In₃ScSe₆ in R3m, no spin / r2SCAN+rVV10 / E_f: -1.0 eV atom⁻¹
bixbyite In₂O₃ / r2SCAN / E_f: -1.9 eV atom⁻¹; vs observed: formation enthalpy = -1.93 eV/atom (298 K)
PSr₄Ta in F4̄3m / r2SCAN / largest atomic magnetic moment: 0.52 μ_B / J_s: 0.03 T / unsigned degree of spin polarisation at E_F: 11 % / magnetic energy difference ΔE = E_other − E_FM (lowest-energy other order): 17 meV per magnetic atom
MgMnO₆Tc₂ in R3 / r2SCAN+U / energy gain of the lowest magnetic state found (collinear or noncollinear) over the trial's own order: 3.6 meV per magnetic atom / energy gain of noncollinear order at fixed geometry: 3.0 meV per magnetic atom / energy lowering from the most stable collinear to a non-collinear spin structure: 3.6 meV per magnetic atom / stabilisation energy of non-coplanar magnetic order with respect to the lowest-energy planar or collinear order: 0.0 meV per magnetic atom / energy of the FM state above the lowest magnetic order (collinear or noncollinear): 136 meV per magnetic atom
CoFMn₈Ni₆O₂₃ in P1 / r2SCAN / net magnetization: 0.2 μB per atom
B₂C₅LiN in Pnma / diffusion Monte Carlo on cohesion (with LDA's fixed nodes) / DMC cohesive energy: 6.64 eV atom⁻¹
ordered Sn₀.₅Ge₀.₅ in P2₁/m / r2SCAN / incompressibility: 53 GPa
Fe₃Mn₄Sb₃ in P3̄m1 / r2SCAN+rVV10 (remark: the magnetic order is undecided) / net magnetization: 0.4 μB per atom
ordered Sc₀.₆In₀.₄N in I4/mmm / r2SCAN / net magnetization: 0.0 μB per atom
B₂GdRu₃ in P6/mmm / r2SCAN / theoretical energy gap: 0.0 eV
O₃Te in R3̄c / r2SCAN+rVV10 / shear elastic modulus: 117 GPa / modulus of elasticity: 265 GPa
InMg₄PSe₄ in P6₃mc / r2SCAN+rVV10 / V/N: 26 Å3/atom
BGaO₅Si in C2/c / r2SCAN / E_f: -2.5 eV atom⁻¹
ZnHfMoO6 in P-1 / r2SCAN / V/N: 11 Å3/atom
KSrGeNbO6 in F-43m / a learned potential, at 300 K with vibrations, on a structure that the potential relaxed and DFT didn't / mean atomic volume at T = 300 K from a machine-learned force field with lattice vibrations: 11.72 Å3/atom
Ag₃NO₃Se in R3c / HSE06 / net magnetization: 0.0 μB per atom
O₆PbY₂Zr in C2 / r2SCAN / theoretical energy gap: 3.0 eV
IrO₇Ta₂ in P1 / r2SCAN+rVV10 / calculated density: 9.61 g/cm³ / E_compound − E_competing phases: 103 meV/atom / E_coh: 6.81 eV atom⁻¹
FeO₂Rb in R3̄c / r2SCAN+U / V/N: 17 Å3/atom; vs observed: FeO2Rb (Pbca): volume = 16.86 Å³/atom (298 K, diffraction)
Al₂Ge₂MgMn₃ in P4̄m2 / r2SCAN / E_compound − E_competing phases: 166 meV/atom / total DOS at the Fermi energy: 0.42 per eV per atom
Ca₃NbO₅ in P2₁/c / HSE06 / theoretical energy gap: 2.1 eV
V4CP2 in P-62m / r2SCAN / E_f: -0.9 eV atom⁻¹
Ag2HfTiO5 in P1 / r2SCAN / E_f: -2.4 eV atom⁻¹
FeMn₂O₆W in P1 / r2SCAN+U / V/N: 11 Å3/atom